DFT results

orthorhombic CuCdPt2O6 (copper cadmium platinum oxide) (No. 65) (temperature: 300) was studied in DFT-HSE06, where its share of the heat-carrying phonons' scattering that is by four-phonon collisions at 300 K by the Boltzmann equation in HSE06 equals 7.2 % and its free path beyond which half of the heat is carried at 300 K by the Boltzmann equation in HSE06 equals 123.4 nm. Within DFT-HSE06, orthorhombic InTaNF3 (No. 36) (remark: without LO-TO splitting) is found to have a highest zone-center phonon frequency of 667 cm⁻¹. Mg3TeO6 (R3) (carriers: electrons) was studied in full matrix elements in PBEsol, on HSE06's bands, where its electron mobility from full matrix elements equals 130 cm²/(V s). tetragonal K2CuNpO6 (potassium copper neptunium oxide) (No. 87) was studied in r²SCAN+U, where its bulk modulus equals 58 GPa. orthorhombic ordered Cu2Te2.5Se0.5 (No. 59) was studied in DFT-r2SCAN, where its formation energy equals -0.01 eV per atom. triclinic NaAgCu2O4 (sodium silver copper oxide) (No. 2) was studied in r²SCAN+U (remark: without scattering by spins), where its lattice thermal conductivity along a at 300 K by the Boltzmann equation in r2SCAN+U equals 16.38 W/(m K), its lattice thermal conductivity along b at 300 K by the Boltzmann equation in r2SCAN+U equals 8.35 W/(m K), its lattice thermal conductivity along c at 300 K by the Boltzmann equation in r2SCAN+U equals 13.78 W/(m K), its lattice thermal conductivity in its best direction at 300 K by the Boltzmann equation in r2SCAN+U equals 20.91 W/(m K) and its mean lattice thermal conductivity with one isotope of each element at 300 K by the Boltzmann equation in r2SCAN+U equals 12.75 W/(m K). Within DFT-r2SCAN, rhombohedral MoTc6N (molybdenum technetium nitride) (No. 148) is found to have a net magnetic moment of 0.00 μB per atom. Within DFT-r2SCAN, Ni2SbTe2 (P63/mmc) is found to have a volume of 21.7 Å³ per atom. Experiment gives Ni2SbTe2 (P63/mmc) a volume of 20.75 Å³/atom (diffraction). K2ZrSb2Se6 (C2/m) (temperature: 600, bands: hse06, doping: 21) was studied in Boltzmann transport with scattering in proportion to the density of states (r²SCAN's bands fitted to HSE06's, with spin-orbit coupling), where its Seebeck coefficient with 10²¹ electrons per cm³ at 600 K, with scattering in proportion to the density of states equals -113 μV/K and its Seebeck coefficient with 10²¹ holes per cm³ at 600 K, with scattering in proportion to the density of states equals 53 μV/K. Within r²SCAN+rVV10, hexagonal intermetallic Cs2Pt (No. 194) is found to have a volume of 36.0 Å³ per atom. Tl2Zn3Te4 (Ibam) was studied in r²SCAN+rVV10, where its shear modulus equals 10 GPa and its Young's modulus equals 26 GPa. orthorhombic SrZnSb2 (strontium zinc antimonide) (No. 62) was studied in r²SCAN+rVV10, where its volume equals 27.6 Å³ per atom. In experiments on it, the volume is 28.08 Å³/atom (diffraction).